r2SCAN+rVV10 run on InSb2S4Cl (C2/m) finished: cell volume per atom = 22.9 A^3/atom
r²SCAN run on Mg2GaNbO6 (R3) finished: cell volume per atom = 10.4 A^3/atom
r²SCAN run on HfMnB4 (Cmmm) finished: cell volume per atom = 8.8 A^3/atom
r2SCAN+D4 run on metaarsenious acid (Pc) finished: cell volume per atom = 12.9 A^3/atom
r²SCAN run on NiCuAu2 (P4/mmm) finished: cell volume per atom = 14.2 A^3/atom
r2SCAN+rVV10 run on Sc3AlO (P6_3/mmc) finished: cell volume per atom = 16.8 A^3/atom
r2SCAN+rVV10 run on AlB2-type BaGa2 finished: cell volume per atom = 28.4 A^3/atom
r²SCAN run on MgIr2Al (Pmma) finished: cell volume per atom = 14.0 A^3/atom
r2SCAN+rVV10 run on CsHg2AsI2 (P-4m2) finished: cell volume per atom = 37.8 A^3/atom
r2SCAN+rVV10 run on KSb (P21/c) finished: cell volume per atom = 37.5 A^3/atom; vs experiment: volume = 37.39 Å³/atom (diffraction)
r²SCAN run on BaTa2O6 (P-31m) finished: cell volume per atom = 15.7 A^3/atom
vdW-DF3-opt2 run on gold(III) phosphate (Ibam) finished: cell volume per atom = 12.5 A^3/atom
r2SCAN+D4 run on ScAl2Se3Br2 (P-3m1) finished: cell volume per atom = 26.8 A^3/atom
HSE06 run on Rb2TlSbBr6 (Fm-3m) finished: cell volume per atom = 41.9 A^3/atom
r²SCAN run on RuTeSe (P213) finished: cell volume per atom = 20.0 A^3/atom
r2SCAN+rVV10 run on bismuth selenide bromide (Pnma) finished: cell volume per atom = 32.7 A^3/atom